Calculated properties

Calculations on RbAsN₂ in Cmce with DFT-r2SCAN yield an atomic volume of 17.5 Å^3/atom.

With r2SCAN+U, we obtain for HfV₂O₇ in Pmmn a theoretical direct gap Eg^dir of 2.82 eV.

With DFT-r2SCAN, we obtain for the point defect V_Al× in Sc₂AlN in P6₃/mmc a change in net spin moment caused by a single vacancy of 1.31 μB.

Calculations on Bi₃Sb₂Br₂F₁₃ in Cc with r2SCAN+D4 yield a ρ of 6.43 g/cm3 and an energy relative to competing phases of 21 meV/atom.

Calculations on TaCoSi in Pnma with DFT-r2SCAN yield a signed spin polarisation of the current (majority +, minority −) of 0.00 %, a min. plasma freq. over all directions of 1.18 eV, a max. eigenvalue of the ωp tensor of 1.74 eV, a ρ0λ of 55.1 10⁻¹⁶ Ω m², a minimum ρλ over the transport axes of 41.4 10⁻¹⁶ Ω m² and a ρλ along the worst axis of 75.7 10⁻¹⁶ Ω m².

Calculations on MoBe₁₂ in I4/mmm with DFT-r2SCAN yield a G of 164 GPa and a modulus of elasticity of 357 GPa. In the lab, MoBe12 (phase not stated) shows a Young's modulus of 103 GPa (1533 K).

Calculations on V₃Pd in P4/nmm with DFT-r2SCAN yield an atomic volume of 13.9 Å^3/atom. As measured, V3Pd (Pm-3n) has a volume of 14.07 Å³/atom (diffraction).

Calculations on the (0001) face of CaHf₂ZrN₄ in R-3m with DFT-r2SCAN yield a surface energy per unit area of 1.85 J m⁻².